formula, symmetry, case, measured, functional, remark, result
trigonal VSe2, "P-3m1, No. 164", "two-dimensional structure, number of layers: 4", "VSe2 (P-3m1): work function = 5 eV (film, 1 layer, 300 K, synchrotron photoemission)", PBE, not the ground state; doubtful, workfunction 5.0 eV
tetragonal ordered Sn0.5Ge0.5Se0.5Te0.5, "P4mm, No. 99", -, -, AM05, doubtful: the gap is so narrow that the bands may be crossed or inverted, theoretical lowest direct bandgap 0.189 eV
Ga4Se3S, P3m1, -, -, PBE+D3(BJ), -, lattice parameter along the a axis 3.738 Å; c-axis lattice parameter 15.75 Å
MgZnO2, P3m1, "(11-20) surface, 4.9 Å film", -, PBEsol, -, γ_surf 1.3 J m-2
hexagonal Pt6GeGaSi, "P-6, No. 174", -, -, r2SCAN, -, volume per atom 15 Å³/atom
(11-20)-oriented layered LiNbO2 surface, -, 5.7 Å thin film, -, r2SCAN, -, γ_surf 2.4 J m-2
Ru, -, "(0001) film, about 11 Å thick, with Mo for the outermost Ru", -, BLYP, -, workfunction 4.6 eV
trigonal LiCuInGaO4, "P3m1, No. 156", -, -, PBE, -, volume per atom 13 Å³/atom